Calculated properties

## MnPd5 (space group No. 189), +6.75% shear deformation between [1-100] and [11-20]
vdW-DF2 results
remark: not the ground state
magnetic moment: 0.82 μB per atom

## Mn2GeSe4 (space group No. 65), in the Mn2SnSe4 lattice
AM05 results
magnetic moment: 0.00 μB per atom

## V4CoAg (space group No. 123), in the Ti4CoAg lattice
r2SCAN+rVV10 results
magnetic moment: 0.77 μB per atom

## FePtNi10 (space group No. 12)
DFT-PBEsol results
magnetic moment: 0.79 μB per atom

## Cd3Mn3Se4Te2 (space group No. 156)
DFT (r2SCAN) results
remark: not the ground state
magnetic moment: 1.25 μB per atom

## Ba2LaRuO6 (space group R-3), -1% uniaxial strain along [11-20]
DFT-PBEsol results
remark: not the ground state
magnetic moment: 0.30 μB per atom

## Ba2Er2O5 (space group C2/m), +2.25% biaxial strain in the (010) plane, other dimensions held
hybrid DFT (HSE06) results
magnetic moment: 0.67 μB per atom

## Y2VFeO2Se4 (space group No. 12)
HISS results
remark: doubtful: the cell isn't fully relaxed
magnetic moment: 0.30 μB per atom

## VS2 (space group No. 166), -0.8% (0001) biaxial strain
rVV10 results
magnetic moment: 0.15 μB per atom

## CuCo3Pt2 (space group No. 10)
DFT (r2SCAN) results
magnetic moment: 1.13 μB per atom

## Ni4Au (space group C2/m)
r2SCAN+rVV10 results
magnetic moment: 0.59 μB per atom

## rhombohedral BiFeO3 (space group No. 161), +1% (10-10) biaxial strain
AM05 results
magnetic moment: 0.00 μB per atom
measured: BiFeO3 (perovskite): saturation moment per atom 0.01 μB (in a saturating field, 5 K, weak ferromagnetism of canted antiferromagnet, epitaxial film, SQUID magnetometry)

## wolframite NiWO4, +1.5% (010) biaxial strain
r2SCAN+rVV10 results
remark: not the ground state
magnetic moment: 0.33 μB per atom

## Fe2Co (space group No. 164), -3% (0001) biaxial strain
DFT (LDA) results
magnetic moment: 2.23 μB per atom

## ZnCo3Ge2 (space group P6/mmm)
PBEsol+SOC results
magnetic moment: 0.18 μB per atom

## HfMnRuRh (space group No. 216)
mBEEF results
magnetic moment: 1.12 μB per atom

## CeZrPd2Sb2 (space group C2/m), +3% uniaxial strain along [11-20]
DFT-PBEsol results
magnetic moment: 0.00 μB per atom

## Pt2Cu3Ni3 (space group No. 69)
hybrid DFT (HSE06) results
magnetic moment: 0.43 μB per atom

## CeZn2GaAl (space group Imm2)
rMS-RPBEl results
magnetic moment: 0.16 μB per atom

## FeCo4Mn (space group P6/mmm), +2.4% uniaxial strain along [0001]
DFT (r2SCAN) results
remark: doubtful
magnetic moment: 0.93 μB per atom

## Heusler VRu2Si, at a pressure of 2.5 GPa
LAK results
remark: not the ground state
magnetic moment: 0.25 μB per atom

## CaMnF6 (space group R-3), -4.5% uniaxial strain along [0001], other dimensions held
DFT-PBEsol results
magnetic moment: 0.38 μB per atom

## CrNi5 (space group No. 65)
vdW-DF-C09 results
magnetic moment: 0.27 μB per atom

## YCo4Ga (space group No. 216), uniaxially strained by -2% along [001]
DFT-PBEsol results
magnetic moment: 0.67 μB per atom
measured: unstrained YCo4Ga (alloy, P6/mmm): saturation moment per atom 0.7167 μB (4 K, magnetisation to 9 T)

## corundum-type V2O3 (space group R-3c)
vdW-DF-cx results
magnetic moment: 0.48 μB per atom

## KSmTe2 (space group R-3m)
PBEsol+SOC results
magnetic moment: 1.27 μB per atom

## V3In (space group Pm-3n)
DFT (r2SCAN) results
magnetic moment: 0.48 μB per atom

## BaNi2Ti2O7 (space group No. 139)
AM05 results
remark: not the ground state
magnetic moment: 0.30 μB per atom

## Mn2BiS (space group No. 166)
DFT (r2SCAN) results
magnetic moment: 2.24 μB per atom

## CrAlSe3 (space group No. 36)
hybrid DFT (HSE06) results
magnetic moment: 0.60 μB per atom

## NbFe5 (space group No. 216), at a pressure of 6 GPa
PBEsol+SOC results
magnetic moment: 1.57 μB per atom

## NaTbO2 (space group No. 141), -1% (001) biaxial strain
DFT (r2SCAN) results
magnetic moment: 1.50 μB per atom